According to r2SCAN+rVV10, NaHfSe₂ (P6₃/mmc) has an atomic volume of 22 Å^3/atom.
At the r2SCAN+rVV10 with independent particles and r2SCAN+rVV10's gap, where absorption reaches 1 per μm level, Na₂LiP (Cmcm) (remark: by direct transitions alone, 0.27 eV above the indirect gap) shows an optical absorption edge taken at α = 1 μm⁻¹ of 1.55 eV.
At the r2SCAN level, TlSb (Fm-3m) (wavelength: 633, thickness: 10) shows a C* of 1, a solar absorptance of a flat surface of 12 %, a light transmittance τv of a layer of thickness 10 nm under daylight illumination of 21 %, an energy width of the hyperbolic regime of 0.00 eV and a polarised reflectance contrast ΔR at 633 nm of 0 points.
As measured, RbBO2 (R-3c) has a volume of 16.12 Å³/atom (293 K, diffraction). At the r2SCAN+rVV10 level, RbBO₂ (R3̄c) shows an atomic volume of 16 Å^3/atom.
According to r2SCAN, La5DyAl2 (P21/m) has an atomic volume of 30 Å^3/atom.
According to PBE, Zr4PdAl (I422) has an atomic volume of 21 Å^3/atom.
At the r2SCAN+rVV10 level, Na4PtH4 (I4/m) shows a formation energy from the elements of -0.3 eV per atom.
At the r2SCAN level, Ti₃In₄ (P4/mbm) shows a mass density of 6.73 g/cm³, a formation energy with respect to competing phases of 125 meV/atom, a cohesive energy (E_coh) of 3.51 eV per atom and a DOS at EF of 0.45 per eV per atom.
According to r2SCAN, K₂Zn₂AlAs₃ (P6₃mc) has a mass density of 3.87 g/cm³, a formation energy with respect to competing phases of -5 meV/atom and a cohesive energy (E_coh) of 2.72 eV per atom.
According to r2SCAN+U, Pb₂FeVO₆ (I4mm) has a mass density of 7.78 g/cm³.
According to a constant relaxation time in r2SCAN with spin-orbit coupling, PtUO4 (C2/m) (temperature: 600) has an intrinsic (undoped) thermoelectric power at 600 K of 497 μV K⁻¹.
According to r2SCAN, KGeSiH (C2/m) has an atomic volume of 21 Å^3/atom.
Experiment gives GeO2 (P42/mnm) a volume of 9.22 Å³/atom (diffraction). According to r2SCAN+rVV10, GeO₂ (P4₂/nmc) has an atomic volume of 11 Å^3/atom.
According to r2SCAN+rVV10, InSb2Se4Br (C2/m) has a largest principal effective mass of holes of 1.99 m₀, an energy separation to the next band at the valence band maximum of 0.39 eV, a minimum interband spacing to the next-higher band over near-edge electron states of 0.13 eV, a minimum VB1–VB2 splitting over states near the VBM of 0.08 eV and an avg. intralayer hole eff. mass of 0.64 m₀.
Experiment gives NaNbO3 (Pbcm) a band gap of 3.48 eV. According to r2SCAN+rVV10, NaNbO3 (R3c) has a theoretical E_gap of 3.3 eV.
At the r2SCAN+rVV10 level, Rb₂Hg₃Se₄ (P1̄) shows a largest principal effective mass of holes of 7.24 m₀, an energy separation to the next band at the valence band maximum of 0.11 eV, a minimum interband spacing to the next-higher band over near-edge electron states of 0.44 eV and a minimum VB1–VB2 splitting over states near the VBM of 0.00 eV.
At the r2SCAN level, Cs₃Ga₈Sn (I4̄m2) shows an atomic volume of 28 Å^3/atom.
According to r2SCAN, CaNiCuSi₂ (I4̄m2) has a formation energy from the elements of -0.5 eV per atom.
According to DD-RSH-CAM with spin-orbit coupling, Na₃Ga₅S₆ (C2/m) has a theoretical E_gap of 3.1 eV.
At the r2SCAN+rVV10, from the optical spectrum level, CsScBr₃ (P6₃/mmc) shows a ħω_p (Drude) of 1.99 eV.
According to r2SCAN, Ta₂MoB₂ (P4/mbm) has a mass density of 13.14 g/cm³, a formation energy with respect to competing phases of -56 meV/atom, a cohesive energy (E_coh) of 7.55 eV per atom and a DOS at EF of 0.21 per eV per atom.
According to r2SCAN, MoPN (P63mc) has a formation energy from the elements of -0.6 eV per atom.
At the r2SCAN level, Ba₂PdGe₃ (P6/mmm) shows a solar absorptance of a flat surface of 57 %, a negative of the ratio of the real to the imaginary part of the permittivity at 633 nm of 0.00, a R(633 nm) of 40 %, a light transmittance τv of a layer of thickness 10 nm under daylight illumination of 40 %, a polarised reflectance contrast ΔR at 633 nm of 19 points and an average interband ε2 from 800 to 2500 nm of 19.8.
According to r2SCAN, KBaNbO₄ (P4/nmm) has an atomic volume of 16 Å^3/atom.